DFT results

PBEsol gives the (11-20) ordered Ta0.5Nb0.5N surface in #187 (film thickness 4.4 Å) a vacuum work function of 4.16 eV.
PBEsol gives the (10-11) surface of 3R-CaSi2 in R-3m (9.7 Å film) a vacuum work function of 3.94 eV.
PBE predicts that the (110) CsCl-type AlFe surface (film thickness 10.2 Å) has a vacuum work function of 4.56 eV.
PBE predicts that the (110) Ag2Sr surface in #74 (film thickness 10.3 Å) has a vacuum work function of 3.16 eV.
PBEsol predicts that the (11-20) Ta2C surface in #166 (film thickness 6.2 Å) has a vacuum work function of 3.95 eV.
PBE predicts that a sheet of FeAsTe3 has a vacuum work function of 4.70 eV.
PBEsol predicts that the (110) FeMn surface in #123 (film thickness 3.4 Å) (remark: doubtful) has a vacuum work function of 4.77 eV.
r2SCAN+rVV10 gives a freestanding sheet of 1T-TaS2 in #164 (2-layer) a vacuum work function of 5.19 eV. In the lab, TaS2 (P-3m1) shows a work function of 5.2 eV.
LDA gives the (001) NiSb2 surface in #58 (film thickness 11.7 Å) a vacuum work function of 4.69 eV.
PBE gives the (010) NbZr2N3 surface in #71 (film thickness 6.8 Å) a vacuum work function of 2.46 eV.
PBEsol gives the (110) AlRu2Ta surface in #123 (film thickness 4.4 Å) a vacuum work function of 4.72 eV.
LDA gives the (010) ordered AlAs0.5Sb0.5 surface in #8 (film thickness 13.2 Å) a vacuum work function of 4.27 eV.
PBEsol gives the (010) surface of TiPdSi2 in P21/m (3.5 Å film) a vacuum work function of 4.60 eV.
LDA gives the (10-10) Ga2Ca surface in #194 (film thickness 11.5 Å) (remark: doubtful: the cells may differ in a second way, such as a distortion that only some of them made, so their differences needn't come from the stated change) a vacuum work function of 4.18 eV.
r2SCAN gives the (11-20) Al3Co3Ti2 surface in #160 (film thickness 4.1 Å) (remark: doubtful) a vacuum work function of 3.94 eV.
r2SCAN+D3(BJ) gives a freestanding sheet of Bi2Te3-type In2Te3 (2-layer) a vacuum work function of 5.39 eV.
rev-vdW-DF2 gives a freestanding sheet of TiMnSe3 in #160 (3-layer) (remark: not the ground state; doubtful) a vacuum work function of 5.17 eV.
PBE predicts that the (10-10) AlW2N surface in #194 (film thickness 7.4 Å) has a vacuum work function of 4.13 eV.
optB86b-vdW gives a (111)-oriented film of CuAu3 (thickness ≈ 9 Å) a vacuum work function of 5.21 eV.
PBE gives a (111) film of TiH2 (about 8 Å thick, with Cl for the outermost H) a vacuum work function of 3.80 eV.
LDA gives the (100) Ni2YGe2 surface in #139 (film thickness 6.1 Å) a vacuum work function of 4.21 eV.
r2SCAN predicts that the (111) CaF2-type NiSi2 surface (film thickness 6.3 Å) has a vacuum work function of 4.63 eV. As measured, NiSi2 (Fm-3m) has a work function of 5.03 eV.
WC predicts that the (100) CuCoGe2 surface in #31 (film thickness 8.7 Å) has a vacuum work function of 4.65 eV.
PBEsol predicts that the (110) Al2NiCo surface in #25 (film thickness 8.7 Å) has a vacuum work function of 4.62 eV.
optB88-vdW predicts that a freestanding sheet of GeGaSbTe4 in #160 (2-layer) (remark: doubtful) has a vacuum work function of 5.15 eV.
r2SCAN gives the (100) MoTi5N6 surface in #12 (film thickness 4.5 Å) a vacuum work function of 3.23 eV.
LDA gives a freestanding sheet of HfTe2 in #164 (layer count 1) a vacuum work function of 4.97 eV.
r2SCAN predicts that a (101) film of PdZn (about 9 Å thick, with Au for the outermost Zn) has a vacuum work function of 5.20 eV.
LDA+SOC gives the (100) RhLaGe3 surface in #107 (film thickness 4.4 Å) a vacuum work function of 4.42 eV.
optB88-vdW gives the (001) rock-salt HfN surface in #225 (film thickness 15.9 Å) a vacuum work function of 2.28 eV. When HfN (Fm-3m) is measured, the work function is 3.7 eV.
PBE gives the (100) MoP2 surface in #12 (film thickness 3.7 Å) a vacuum work function of 4.60 eV.
PW91 predicts that the (11-20) CoPtO2 surface in #166 (film thickness 8.4 Å) has a vacuum work function of 4.54 eV.